First-principles data

In4NP2As (R3m)
functional: PBE
lattice constant a: 4.090 Å
lattice constant c: 40.45 Å
density: 5.186 g/cm³
mean distance to the nearest neighbour: 2.447 Å
shortest distance between two atoms: 2.189 Å

CoPtSi₂ (Pmc2₁, orthorhombic)
functional: r²SCAN
lattice constant a: 3.384 Å
lattice constant b: 5.915 Å
lattice constant c: 5.273 Å

SnMgO₂ (P2₁/m, monoclinic)
functional: PBEsol
lattice constant a: 4.991 Å
lattice constant b: 3.518 Å
lattice constant c: 7.473 Å

HfTiSi₂ (P2₁/m, monoclinic), point defect As_Si (next to 4 Hf, 2 Si and 3 Ti), 1 out of 16
functional: PBE
lattice constant a: 5.145 Å
lattice constant b: 3.728 Å
lattice constant c: 6.748 Å
mean distance from the doped site to its 9 nearest neighbours: 2.680 Å
change in volume per atom: 0.445 %

NaCl-type AgI
functional: PBEsol
lattice constant a: 5.984 Å
density: 7.277 g/cm³
mean distance to the nearest neighbour: 2.992 Å
mean distance from I to its 6 nearest neighbours: 2.992 Å
observed: AgI (iodyrite, P63mc): density 5.7 g/cm³ (calculated from X-ray cell)

InGaPAs (Pmm2, orthorhombic), biaxially strained by -1% in the (100) plane (tetragonal {100})
functional: PBE
lattice constant a: 4.097 Å
lattice constant b: 4.135 Å
lattice constant c: 5.821 Å

SnSi3Ge4 (R3m), As substituting for Ge (site 2 of 4), 25% As
functional: LDA
lattice constant a: 4.064 Å
lattice constant c: 38.20 Å
mean distance from the doped site to its 4 nearest neighbours: 2.471 Å
change in volume per atom: 1.345 %

C15b CaMgNi₄, point defect Cd_Mg, 1 out of 4
functional: PBEsol
lattice constant a: 6.912 Å
mean distance from the doped site to its 16 nearest neighbours: 2.898 Å
change in volume per atom: 0.243 %

monoclinic InGaO₃, point defect Ge_Ga, 1 out of 6
functional: PBE
lattice constant a: 13.30 Å
lattice constant b: 3.274 Å
lattice constant c: 6.108 Å
mean distance from the doped site to its 4 nearest neighbours: 1.812 Å
change in volume per atom: 1.472 %

Ta3Mo3Al2C4 (P3m1), Nb substituting for Mo (site 3 of 3), 11.1% Nb
functional: PBEsol
lattice constant a: 3.055 Å
lattice constant c: 18.77 Å
mean distance from the doped site to its 3 nearest neighbours: 2.157 Å
change in volume per atom: 0.417 %

Sn₃Si₇ (R3m, rhombohedral)
functional: PBEsol
lattice constant a: 4.078 Å
lattice constant c: 50.09 Å

Cd₂HgS₃ (P3m1, trigonal), point defect In_Hg (site 2 of 2), 1 out of 6
functional: PBEsol
lattice constant a: 4.163 Å
lattice constant c: 20.20 Å
mean distance from the doped site to its 4 nearest neighbours: 2.501 Å
change in volume per atom: 0.860 %

SiGeO4 (Cmmm), Ag substituting for Ge, under -2.25% of biaxial strain in the (001) plane ({001} on the underlying tetragonal axes), 1 in 4
functional: PBEsol
lattice constant a: 5.926 Å
lattice constant b: 5.991 Å
lattice constant c: 2.880 Å
mean distance from the doped site to its 6 nearest neighbours: 1.979 Å
change in volume per atom: 1.971 %

NbTa₂Si₆ (C222, orthorhombic)
functional: r²SCAN
lattice constant a: 4.784 Å
lattice constant b: 8.289 Å
lattice constant c: 6.565 Å
density: 7.951 g/cm³
mean distance to the nearest neighbour: 2.569 Å
mean distance from Nb to its 10 nearest neighbours: 2.699 Å

ScInGa₂O₆ (R3, rhombohedral)
functional: PBE
lattice constant a: 5.280 Å
lattice constant c: 14.01 Å

Ag₃Au₃Sn₂ (P6̄m2, hexagonal), point defect Bi_Sn (site 2 of 2), 1 out of 6
functional: r²SCAN
lattice constant a: 6.118 Å
lattice constant c: 4.766 Å
mean distance from the doped site to its 12 nearest neighbours: 3.086 Å
change in volume per atom: 1.657 %

SiS2-type BeCl₂
functional: r2SCAN+D3(BJ)
lattice constant a: 5.144 Å
lattice constant b: 9.683 Å
lattice constant c: 5.201 Å
observed: a = 5.285, b = 9.807, c = 5.227 Å (diffraction, on the paper's own axes)

NaZrAl₄ (Pm, monoclinic), point defect Zn_Al (site 1 of 4), 1 out of 16
functional: PBEsol
lattice constant a: 5.097 Å
lattice constant b: 2.975 Å
lattice constant c: 7.711 Å
mean distance from the doped site to its 12 nearest neighbours: 2.986 Å
change in volume per atom: -0.545 %

Ni
functional: PBEsol
lattice constant a: 3.463 Å
density: 9.389 g/cm³
mean distance to the nearest neighbour: 2.449 Å
shortest distance between two atoms: 2.449 Å
observed: a = 3.52 Å (fcc, 298 K), density 8.9 g/cm³ (fibre)

InAl2Sb3 (P1), Sn substituting for Al (site 2 of 4), 1 in 8
functional: r²SCAN
lattice constant a: 4.505 Å
lattice constant b: 7.733 Å
lattice constant c: 11.86 Å
mean distance from the doped site to its 4 nearest neighbours: 2.890 Å
change in volume per atom: 2.399 %

NaLiCr₂F₈ (Immm, orthorhombic), point defect Pb_Cr, 1 out of 6
functional: PBEsol
lattice constant a: 6.274 Å
lattice constant b: 6.690 Å
lattice constant c: 7.196 Å
mean distance from the doped site to its 6 nearest neighbours: 2.366 Å
change in volume per atom: 6.350 %

AlBP₂ (Cm, monoclinic)
functional: PBEsol
lattice constant a: 13.08 Å
lattice constant b: 3.376 Å
lattice constant c: 6.182 Å
density: 2.638 g/cm³
mean distance to the nearest neighbour: 2.053 Å
β of the conventional cell: 113.1 °

ZrGeO₄ (P4/nbm, tetragonal), point defect Bi_Ge, 1 out of 4
functional: r²SCAN
lattice constant a: 5.174 Å
lattice constant c: 4.893 Å
mean distance from the doped site to its 4 nearest neighbours: 2.094 Å
change in volume per atom: 5.625 %

Hf₃Zr₃Al₂N₂ (Amm2, orthorhombic), point defect Ga_Al (site 1 of 2), dopant: Ga, 16.7%
functional: PBEsol
lattice constant a: 8.850 Å
lattice constant b: 3.313 Å
lattice constant c: 11.36 Å
mean distance from the doped site to its 8 nearest neighbours: 2.848 Å
change in volume per atom: -0.350 %

chalcostibite CuSbS2 (Pnma), Mn substituting for Cu, 1 in 8
functional: r²SCAN
lattice constant a: 6.060 Å
lattice constant b: 3.901 Å
lattice constant c: 14.57 Å
mean distance from the doped site to its 4 nearest neighbours: 2.401 Å
change in volume per atom: 2.473 %

Al2O3 (R-3), P substituting for O, 1 in 24
functional: r²SCAN
lattice constant a: 4.866 Å
lattice constant c: 13.64 Å
mean distance from the doped site to its 4 nearest neighbours: 2.294 Å
change in volume per atom: 4.497 %

Cs₃La₃Si₂I₄ (Cc, monoclinic), point defect Ca_La (site 1 of 3), 1 out of 6
functional: PBE
lattice constant a: 10.17 Å
lattice constant b: 14.62 Å
lattice constant c: 15.59 Å
mean distance from the doped site to its 2 nearest neighbours: 3.032 Å
change in volume per atom: -0.145 %

ZrTiSe₄ (P2/m, monoclinic)
functional: PBE+D3(BJ)
lattice constant a: 5.928 Å
lattice constant b: 3.613 Å
lattice constant c: 6.265 Å

YSc₄N₅ (C2/m, monoclinic)
functional: r²SCAN
lattice constant a: 10.77 Å
lattice constant b: 3.247 Å
lattice constant c: 7.967 Å

Tl₃ClBr₂ (P6̄m2, hexagonal), point defect Se_Br, 1 out of 8
functional: PBEsol
lattice constant a: 4.372 Å
lattice constant c: 11.92 Å
mean distance from the doped site to its 6 nearest neighbours: 3.103 Å
change in volume per atom: -2.788 %

Pt₃Pd₂Ni₃Si₄ (Pm, monoclinic)
functional: PBE
lattice constant a: 6.295 Å
lattice constant b: 3.594 Å
lattice constant c: 7.180 Å
density: 11.11 g/cm³
mean distance to the nearest neighbour: 2.345 Å
β of the conventional cell: 90.72 °

BaPb₃ (R3̄m, rhombohedral)
functional: r²SCAN
lattice constant a: 7.393 Å
lattice constant c: 26.10 Å
density: 9.180 g/cm³
mean distance to the nearest neighbour: 3.380 Å
mean distance from Pb to its 12 nearest neighbours: 3.636 Å
observed: a = 7.287, c = 25.77 Å (hR9), density 9.62 g/cm³ (Mg3In type, single crystal, X-ray density, single-crystal X-ray diffraction)